Calculated properties

With r²SCANh, we obtain for Zn7CrTa16O48 (Cmmm, #65) a volume of 11.4 Å³ per atom.
Calculations on AgTa2F12 (P-1) with r²SCAN+rVV10 yield a density of 5.54 g/cm³, an energy above competing phases of -10 meV/atom and a cohesive energy of 5.07 eV/atom.
With r²SCAN+rVV10, we obtain for Pb2Sc7N6(0001) (P6_3/mmc, #194) a work function of 4.79 eV.
With r²SCAN, we obtain for the (311) surface of YVRu2 (Fm-3m) a surface energy of 1.67 J/m².
Calculations on Pd4Zn3Si (Im-3m, #229) with r²SCAN yield a volume of 13.8 Å³ per atom.
With r²SCAN+rVV10, we obtain for Zr2AlN (P63/mmc) a density of 5.69 g/cm³, an energy above competing phases of 60 meV/atom, a cohesive energy of 6.36 eV/atom and a states at Fermi level of 0.37 per eV per atom.
With r²SCAN, we obtain for ordered CoGe0.3Si0.7 (P2_1, #4) a volume of 11.0 Å³ per atom.
With r²SCAN+rVV10, we obtain for Cs7Ca2H11 (C2/m, #12) a density of 3.26 g/cm³, an energy above competing phases of 32 meV/atom and a cohesive energy of 2.17 eV/atom.
Calculations on Ni7MnO8 (Fm-3m, #225) with r²SCAN+U yield a shear modulus of 102 GPa and a Young's modulus of 262 GPa.
Calculations on Sc2GaTe(0001) (P6_3/mmc, #194) with r²SCAN yield a surface energy of 1.03 J/m².
With r²SCAN, we obtain for Mg2Pd5Hg5Te2 (Cmcm, #63) (remark: with spin-orbit coupling) an energy above competing phases of 51 meV/atom.
With r²SCAN, we obtain for BaPa2O6 (C2/m) an electronic permittivity by r2SCAN of 5.15.
With r²SCAN, we obtain for CeZrC2 (R-3m, #166) a formation energy of -0.54 eV per atom.
With r²SCAN+rVV10, we obtain for Sb8Te(001) (C2/m, #12) a surface energy of 0.20 J/m².
With r²SCAN, we obtain for BaSnS2(010) (P2_1/c, #14) an ionization potential of 4.04 eV.
With r²SCAN, we obtain for Mg2ZrO4 (P4122) a density of 4.10 g/cm³, an energy above competing phases of 63 meV/atom and a cohesive energy of 6.16 eV/atom.
With HSE06, we obtain for BaBeGeO4 (P2_1/c, #14) a calculated least direct gap of 5.88 eV.
With an estimate of Ce³⁺'s light (r²SCAN+U ΔSCF and a learned potential's force constants), we obtain for YAlBr6 (C2/c, #15) an estimated Stokes shift of Ce³⁺ of 0.09 eV and an estimated width of each of Ce³⁺'s two emission bands at 300 K of 113 meV.
With r²SCAN+U ΔSCF, scaled to measurement, we obtain for SrCaBN2Cl (Pnma) an energy of Ce³⁺'s lowest 4f-5d absorption of 2.77 eV and an energy of Ce³⁺'s 5d-4f emission of 2.22 eV.
Calculations on Zr6Pd2Zn(107) (I4/mmm, #139) with r²SCAN yield a surface energy of 1.74 J/m².
With r²SCAN, we obtain for FeCo2Zn (Fm-3m, #225) a largest atomic moment of 2.89 μB, a magnetisation of 1.42 T, a size of the spin polarisation at Fermi level of 65 % and a lead of parallel spins over the best other order of 106 meV per magnetic atom.
Calculations on TlTi2OTe2 (P4/mmm) with r²SCAN yield a net magnetic moment of 0.00 μB per atom.
With r²SCAN, we obtain for HfNb3N6 (P2_1/m, #11) a shear modulus of 164 GPa and a Young's modulus of 418 GPa.
Calculations on TiAl2Ge (I4/mmm, #139) with r²SCAN yield a density of 4.67 g/cm³, an energy above competing phases of 86 meV/atom, a cohesive energy of 4.26 eV/atom and a states at Fermi level of 0.49 per eV per atom.
Calculations on LiMgZnAlS4 (I-4) with r²SCAN yield a density-of-states mass of the electrons of 0.58 mₑ, a density-of-states mass of the holes of 2.41 mₑ, an electrons' least distance to the next band, among the states near their edge of 0.01 eV, an electron mass in the lightest direction of 0.37 mₑ, an electron mass in the heaviest direction of 0.51 mₑ and a distance from the electrons' edge to the other spin's of 0.00 eV.
Calculations on CdSiP2 (Pna2_1, #33) with r²SCAN yield a density of 3.96 g/cm³, an energy above competing phases of -112 meV/atom and a cohesive energy of 3.42 eV/atom. In experiments on CdSiP2 (chalcopyrite, I-42d), the density is 4 g/cm³.
With r²SCAN, we obtain for LuMg2 (P4/nmm, #129) a volume of 24.7 Å³ per atom.
With r²SCAN+rVV10, we obtain for the (001) surface of BaIr2P2 (I4/mmm) a work function of 1.87 eV.
With r²SCAN, we obtain for Li4NH(112) (I4_1/a, #88) an ionization potential of 2.99 eV.
With r²SCAN, we obtain for Cu17Au5Bi2 (I4/mmm) a volume of 14.8 Å³ per atom.
Calculations on PdSe(110) (P4_2/m, #84) with r²SCAN yield a surface energy of 0.76 J/m².
Calculations on a dilute O dopant in Sc4Hf4C7 (P2/m, #10) with r²SCAN yield a heat of solution of O on C's site of -7.74 eV, a heat of solution of O on C's site at saturation of -0.89 eV and a change of volume by one atom of O on C's site of -3.5 Å³.